Computed values

Within DFT-PBEsol, the (001) surface of AlSiP3 in Pnma (6.1 Å film) is found to have a surface formation energy of 0.49 J m-2.
A (10-10) slab of MgCd2Se3 in P-3m1 (film 6.8 angstroms in thickness) was studied in DFT (LDA), where its E_vac − E_CBM equals 4.12 eV.
In2O3 (indium oxide) in P6_3/mmc was studied in DFT-PBEsol, where its volume per atom equals 13.4 Å³/atom. Experimentally, In2O3 (R-3c) has a volume of 12.61 Å³/atom (diffraction).
Within DFT-PBEsol, U2Pt2In in P4/mbm (remark: not the ground state) is found to have a volume per atom of 21.1 Å³/atom.
A (101) slab of BaFe2Se4 in I4/m (film 8.6 angstroms in thickness) was studied in vdW-DF-cx (remark: not the ground state; doubtful), where its electronic DOS in a window of about ±0.2 eV centered on the Fermi energy equals 0.982 states/eV per atom.
A (11-20) slab of Na2TiTeO6 in R-3 (film 10.8 angstroms in thickness) was studied in DFT (LDA) (remark: doubtful: it includes the strain energy of another functional's geometry), where its surface formation energy equals 1.33 J m-2.
Within DFT-PBEsol, the neutral Va_{O} defect (next to 1 Ir) in K2IrO4 in C2/m (relative to the pure elements, supercell of 28 atoms) (remark: doubtful) is found to have a defect formation energy of 1.99 eV.
Within DFT-r2SCAN, the Cu_{Au} defect in Mg4La2PdAu in Amm2 (1 in every 4 substituted) is found to have an electronic DOS in a window of about ±0.4 eV centered on the Fermi energy of 0.570 states/eV per atom.
Within PET-OMat-S (machine-learned potential), a vanadium-for-aluminum substitution in zincblende aluminum phosphide (1 in every 27 substituted) is found to have a substitutional energy of 1.71 eV.
CsNaLaRuO6 in F-43m was studied in WC, where its theoretical E_g equals 0.00 eV.
A (010) slab of TaNb2Mo3 in Amm2 (film 9.6 angstroms in thickness) was studied in DFT-r2SCAN, where its surface formation energy equals 3.25 J m-2.
Within MACE-MPA-0 (machine-learned potential), a (10-10) slab of In3PAs2 in P-3m1 (film 10.2 angstroms in thickness) is found to have a surface formation energy of 0.48 J m-2.
The (010) surface of Co2Pt6Ni in Fmmm (11.2 Å film) was studied in DFT-r2SCAN, where its average nearest-neighbor distance equals 2.596 Å, its height difference between the highest and lowest nuclei in the film equals 9.230 Å and its shortest nearest-neighbor distance equals 2.580 Å.
Within bond-order (force field), zincblende cadmium selenide is found to have a volume per atom of 27.6 Å³/atom. In the lab, CdSe (P63mc) shows a volume of 28.05 Å³/atom (diffraction).
Rh3NiPt3 in Cmcm was studied in DFT-r2SCAN (remark: doubtful), where its volume per atom equals 14.1 Å³/atom.
The Au_{Pt} defect (14-fold site) in Mg4Pt3 in R-3m (1 in every 12 substituted) was studied in DFT-r2SCAN, where its substitutional energy equals 0.48 eV.
Within DFT-HSE06, the As_{S} defect (site 1 of 3) in a sheet of ordered HfPtS1.5Se2.5 (1 in every 9 substituted) is found to have an E_vac − E_CBM of 4.98 eV.
Within PET-MAD-S 1.6 (machine-learned potential), a vanadium-for-niobium substitution (site 2 of 2) in Nb2TiSiC4 in P3m1 (1 in every 8 substituted) is found to have a substitutional energy of 0.07 eV.
YMg7C8N16 in C2/m (pair in the close arrangement) was studied in DFT (LDA) (remark: doubtful: it includes the strain energy of another functional's geometry), where its pair association energy (negative favors association) equals -0.273 eV.
Within DFT-HSE06, the (11-20) surface of LuBiO3 in R3c (8.8 Å film) is found to have an E_vac − E_CBM of 2.98 eV.
Within DFT-PBEsol, a (010) slab of ordered In0.5GaAl0.5O3 in C2/c (film 9.0 angstroms in thickness) is found to have a surface formation energy of 1.25 J m-2.
Within AM05, the neutral B_{i} defect in YbNi2Ge2 in I4/mmm (relative to the pure elements, supercell of 25 atoms) (remark: doubtful: it includes the strain energy of another functional's geometry) is found to have a defect formation energy of 1.42 eV.
Within DFT-PBEsol, a (010) slab of BeZn3SeTe3 in Cm (film 10.3 angstroms in thickness) is found to have a surface formation energy of 0.30 J m-2.
YPSe4 in P-1 was studied in HSE06+D3(BJ), where its theoretical lowest direct bandgap equals 2.081 eV.